Simulation summary

YTaO4 (space group I-4m2) / HSE06 / formation energy: -3.3 eV atom⁻¹ [experiment: YTaO4 (M' monoclinic, P2/c): formation enthalpy = -2067 kJ/mol (powder, 298 K, oxide melt solution calorimetry with literature oxide enthalpies)]
TaIr (space group P4/mmm), +1% uniaxial strain along [100] / LDA (remark: without LO-TO splitting) / top zone-centre optical mode: 185 cm^-1
ordered Cd<sub>0.5</sub>Mg<sub>0.5</sub>S<sub>0.5</sub>Se<sub>0.5</sub> (space group R3m, #160) / r2SCAN+SOC / atomic volume: 26 Å3/atom
Cu<sub>2</sub>CdSnS<sub>2</sub>Se<sub>2</sub> (space group C2, #5), +1.5% biaxial strain in the (001) plane / PBEsol (remark: without LO-TO splitting) / top zone-centre optical mode: 309 cm^-1
CuAgCdSnS2Te2 (space group C2) / PBEsol / formation energy: -0.2 eV atom⁻¹
RbK₂H₂F (space group I4/mmm), (001) biaxial strain, ε∥ = +1.5%, ε⊥ = 0 / r2SCAN / static dielectric constant: 7
ordered Mg<sub>0.75</sub>Zn<sub>0.25</sub>O (space group P3m1, #156) / PBEsol+D3(BJ) / atomic volume: 12 Å3/atom
ordered Mg<sub>0.875</sub>Zn<sub>0.125</sub> (space group P-6m2, #187) / HSE06 (remark: doubtful) / near-Fermi-level density of states (DOS, window half-width ≈ 0.2 eV): 0.318 states/eV per atom
ordered Cs<sub>0.5</sub>Na<sub>0.5</sub>InBr<sub>2</sub> (space group P2/m, #10) / LDA (VWN) / average electron effective mass: 0.42 m_0
YMoN<sub>3</sub> (space group Cmcm, #63) / HSE06 / theoretical minimum direct energy gap: 1.811 eV
ordered SnS<sub>0.5</sub>Te<sub>1.5</sub> (space group P-3m1, #164) / LDA / theoretical electronic band gap: 0.0 eV
ordered Mg<sub>0.5</sub>Cd<sub>0.25</sub>Zn<sub>0.25</sub>O (space group Cm, #8), -0.5% biaxial strain in the (001) plane / MACE-MPA-0+D3(BJ) (machine-learned potential) / atomic volume: 13 Å3/atom
GaAl3P2Bi2 (space group R3m), +0.75% biaxial strain in the (0001) plane / HSE03 / theoretical electronic band gap: 0.0 eV
orthorhombic GeS (space group Pnma) / LDA (remark: doubtful: it relaxed to a cell whose proportions differ from the given one's by over 8%; without LO-TO splitting) / top zone-centre optical mode: 315 cm^-1
IO<sub>2</sub>F (space group Cc, #9), +3% biaxial strain in the (010) plane / PBEsol+D3(BJ) (remark: doubtful: it relaxed to a cell whose proportions differ from the given one's by over 8%; without LO-TO splitting) / top zone-centre optical mode: 781 cm^-1
CsRbTe (space group P4/nmm, #129), +1.5% biaxial strain in the (001) plane / PBEsol / static dielectric constant: 6